Calculated properties

- NiCu2Sn4 (space group R-3m): PET-OMat-S (machine-learned potential) mean atomic volume 19.9 Å^3/atom
- tetragonal BaCa3Se4 (space group No. 123): DFT-PBEsol mean atomic volume 28.2 Å^3/atom
- monoclinic Bi3As5Te6 (space group No. 6): DFT-r2SCAN mean atomic volume 30.4 Å^3/atom
- orthorhombic CSiGe2 (space group No. 31): GFN1-xTB (tight binding) mean atomic volume 17.6 Å^3/atom
- Sc3C (space group Immm): DFT-r2SCAN mean atomic volume 19.6 Å^3/atom
- trigonal SnPb2P2Se6 (space group No. 143): DFT-r2SCAN mean atomic volume 28.5 Å^3/atom
- Zr2In (space group P63/mmc): optB88-vdW mean atomic volume 22.4 Å^3/atom
- orthorhombic Li2SiSe2S (space group No. 36): PET-OMat-S+D3(BJ) (machine-learned potential) mean atomic volume 20.8 Å^3/atom
- monoclinic LiRuO3 (space group No. 11): DFT-r2SCAN mean atomic volume 11.5 Å^3/atom
- trigonal CsAlBiH (space group No. 156): SevenNet-l3i5 (machine-learned potential) mean atomic volume 31.8 Å^3/atom
- Mg4ZnSSe4 (space group P1): SevenNet-l3i5 (machine-learned potential) mean atomic volume 25.5 Å^3/atom
- monoclinic ScPtAg (space group No. 11): PET-MAD-S 1.6 (machine-learned potential) (remark: doubtful: it relaxed to a cell whose proportions differ from the given one's by over 8%) mean atomic volume 17.7 Å^3/atom
- orthorhombic WMoS2Se2 (space group No. 26): r²SCAN+rVV10 mean atomic volume 19.5 Å^3/atom
- monoclinic Sr3Cu4Al2 (space group No. 12): DFT-PBEsol mean atomic volume 22.0 Å^3/atom
- orthorhombic Al5NP4 (space group No. 44): PET-MAD-S 1.6 (machine-learned potential) mean atomic volume 18.1 Å^3/atom
- MgPt3 (space group Pm-3m): DFT-r2SCAN mean atomic volume 15.2 Å^3/atom [experiment: MgPt3 (P4/mmm): volume = 14.00 Å³/atom (diffraction)]
- trigonal AcCuTeO6 (space group No. 149): DFT-r2SCAN mean atomic volume 13.9 Å^3/atom
- Ba2AuSb (space group Fm-3m): PBE0-1/3 mean atomic volume 35.4 Å^3/atom
- monoclinic Pd8SbP2 (space group No. 12): PET-OMAD-S (machine-learned potential) mean atomic volume 15.0 Å^3/atom
- orthorhombic LiPtPd2 (space group No. 65): DFT-PBEsol mean atomic volume 13.9 Å^3/atom
- monoclinic SbNO (space group No. 9): DFT-r2SCAN mean atomic volume 20.1 Å^3/atom
- orthorhombic Pb4S3Te (space group No. 69): PET-OMat-S (machine-learned potential) mean atomic volume 29.1 Å^3/atom
- Rh4Pd (space group Immm): DFT-r2SCAN mean atomic volume 13.9 Å^3/atom
- tetragonal IrNiO4 (space group No. 109): SevenNet-l3i5 (machine-learned potential) mean atomic volume 10.8 Å^3/atom